Computed values

Task: estimate the DFT (LDA) result for zinc-blende AlAs [F-43m].
Answer: average volume per atom 22.3 Å^3/atom
In the lab, it shows a volume of 22.67 Å³/atom (diffraction).

Task: estimate the DFT (r2SCAN) result for a Tl$_2$TiO$_3$(011) slab [Pnma] (remark: perhaps lowered by a distortion).
Answer: surface energy γ 0.30 J m-2

Task: estimate the hybrid DFT (HSE06) result for monazite-type lanthanum orthovanadate.
Answer: average volume per atom 13.9 Å^3/atom
Measurements on it find a volume of 13.90 Å³/atom (293 K, diffraction).

Q: What does DD-r2SCANH with spin-orbit coupling give for defect chalcopyrite mercury gallium telluride [I$\bar{4}$]?
A: The computed energy band gap is 1.33 eV.